compound; symmetry; system; theory; calculated smallest valence-to-conduction band gap at the same k-point [eV]; measured
Hg2Mg3S4Se; R3m, rhombohedral; -; TPSSh; 0.950; -
Ruddlesden-Popper Sr2TiO4; -; +1.2% shear strain between [110] and [001]; WC; 2.143; -
N; Immm; at 4.5 GPa; DFT (LDA); 6.480; N2 (Pa-3): optical gap 8.5 eV (film, 6 K, VUV absorption)
TiS3; Cmcm; +1.5% biaxial strain in the (010) plane, other dimensions held; HSEsol; 1.001; unstrained TiS3 (P21/m): band gap 1.07 eV (optical absorption)
GaBP2; P-4m2; at 4 GPa; LC-ωPBE; 5.945; -
Cs2KRbPt2C4; Cm; -; DFT-HSE06; 1.912; -
Be3ZnSe3Te; Pm, monoclinic; -; r2SCAN+SOC; 2.421; -
HfSSe; P3m1, trigonal; at 1 GPa; r2SCANh; 1.914; -